Crystal	Space group	Case	Method	Remark	Result	lab value
Ta3Al5	No. 123	Ga-for-Al substitution (next to 8 Al and 4 Ta), 1 in 20	DFT (PBE)	doubtful: it includes the strain energy of another functional's geometry	substitution energy 0.2 eV	-
In2SiGeO7	Imma	-	r2SCAN0	-	computed band gap 4.1 eV	-
Mg2AsCl	P3m1	under -1.2% of biaxial strain in the (0001) plane (on the ordered crystal's own axes)	DFT (PBEsol)	-	lattice constant a 3.984 Å; lattice constant c 6.539 Å	-
Rb8SnGeS8	No. 216	-	DFT (PBEsol)	-	density 3.234 g/cm³; mean distance to the nearest neighbour 2.753 Å; lattice constant a 13.24 Å; mean distance from Ge to its 4 nearest neighbours 2.253 Å; mean distance from Sn to its 4 nearest neighbours 2.405 Å	-
FePt (iron platinum)	-	(110) slab, about 8 Å thick, with Mo for the outermost Fe	DFT (PBEsol)	doubtful	density of states within about 0.2 eV of the Fermi level 0.884 states/eV per atom; spin polarisation near the Fermi level -50.13 %; largest spin moment on one atom 2.533 μB	-
SbBr3 (antimony(III) bromide)	No. 12	2D slab, 2 layers	PBEsol+D3(BJ)	-	ionization potential 6.6 eV	-
Al2NP	R3m	(11-20) surface, 7.0 Å film	DFT (PBE)	-	mean distance to the nearest neighbour 1.984 Å; distance between the film's outermost nuclei 6.353 Å; shortest distance between two atoms 1.833 Å	-
BN (boron nitride)	No. 187	2D slab, 3 layers	DFT-LDA	-	electron affinity 1.8 eV	BN (cubic, F-43m): electron affinity = -0.3 eV
Fe2CoPd	P4/mmm	-	EAM (force field)	-	elastic constant C44 98.48 GPa	-
ZrTaB2(10-10) surface	No. 166	4.8 Å film	DFT (PBE)	-	density of states within about 0.2 eV of the Fermi level 0.681 states/eV per atom	-
GeSi5C6	No. 156	neutral vacant C site (site 4 of 6), 48-atom cell	DFT (PBEsol)	-	computed widest gap near the Fermi level 0.291 eV; computed gap between filled and empty levels 0.040 eV	-
Mg3Cu3As4	No. 215	-	DFT-LDA	-	density of states within about 0.4 eV of the Fermi level 0.456 states/eV per atom	-
In2Ga3As4Sb	R3m	(11-20) surface, 8.4 Å film	hybrid DFT (HSE06)	-	ionization potential 5.2 eV	-
VS2	P-3m1	-	DFT (PBE)	-	density of states within about 0.4 eV of the Fermi level 0.601 states/eV per atom	-
AuGa(001) surface	No. 62	9.5 Å film	rVV10	-	density of states within about 0.2 eV of the Fermi level 0.364 states/eV per atom	-
CaLa	No. 221	-	DFT (PBE)	-	bulk modulus 27 GPa	-
CaCdZn2O4	No. 38	-	DFT (PBEsol)	-	bulk modulus 104 GPa	-
PbSiAs2	No. 160	Al-for-Si substitution, under -1.5% of biaxial strain in the (0001) plane (on the ordered crystal's own axes), 1 in 7	DFT-LDA	doubtful	net spin moment of the cell 0.000 μB; largest spin moment on one atom 0.000 μB	-
CdHgSe2(11-20) surface	No. 156	6.5 Å film	DFT-LDA	doubtful: it includes the strain energy of another functional's geometry	surface energy 0.4 J/m2	-
In3GaAl2N6	No. 156	Zn-for-In substitution (site 3 of 3), 1 in 9	DFT (r2SCAN)	-	substitution energy 0.7 eV	-
CdI2-type stannic selenide	-	2D slab, 4 layers	DFT-LDA	-	electron affinity 5.5 eV	SnSe2 (P-3m1): electron affinity = 5.18 eV (n-type)
ScInAl2O6	R3	Cd substituting for Al (site 1 of 2), 1 in 8	DFT (PBEsol)	doubtful: it includes the strain energy of another functional's geometry	substitution energy 7.5 eV	-
half-Heusler titanium nickel stannide(110) surface	-	4.1 Å film	DFT (PBEsol)	-	electron affinity 4.2 eV	-
WMoS3Se	No. 8	2D slab, 1 layer	DFT (r2SCAN)	doubtful: it includes the strain energy of another functional's geometry	formation energy -0.9 eV/atom	-
MgZn3O4	No. 221	-	PBE0	-	computed band gap 3.7 eV	MgZn3O4 (alloy, P63mc): band gap = 3.83 eV (film, optical absorption)
PbMg2I3Br3	No. 6	-	HSE06@PBE	-	computed band gap 3.0 eV	-
TaSn2S3Se3	-	I substituting for S (site 1 of 3) in a sheet, 1 in 9	DFT (PBE)	-	substitution energy 0.0 eV	-
rock-salt yttrium(III) nitride(001) surface	No. 225	7.3 Å film	HSE06@PBE	-	electron affinity 2.4 eV	-
WS2 (tungsten(IV) sulfide)	-	2D slab	RPBE	-	computed widest gap near the Fermi level 1.751 eV; computed gap between filled and empty levels 1.751 eV	-
HfTi3O8	No. 21	-	LAK	doubtful: it includes the strain energy of another functional's geometry	energy of mixing from TiO2 and HfO2 in the I41/amd structure 13.63 meV/atom	-
NbMn(010) surface	No. 65	11.1 Å film	DFT (PBEsol)	-	density of states within about 0.2 eV of the Fermi level 1.096 states/eV per atom; spin polarisation near the Fermi level 14.89 %; largest spin moment on one atom 1.551 μB	-
TiSnS2Se2	No. 156	neutral vacant Se site (next to 3 Ti), 24-atom cell	hybrid DFT (HSE06)	-	computed gap between filled and empty levels 0.000 eV	-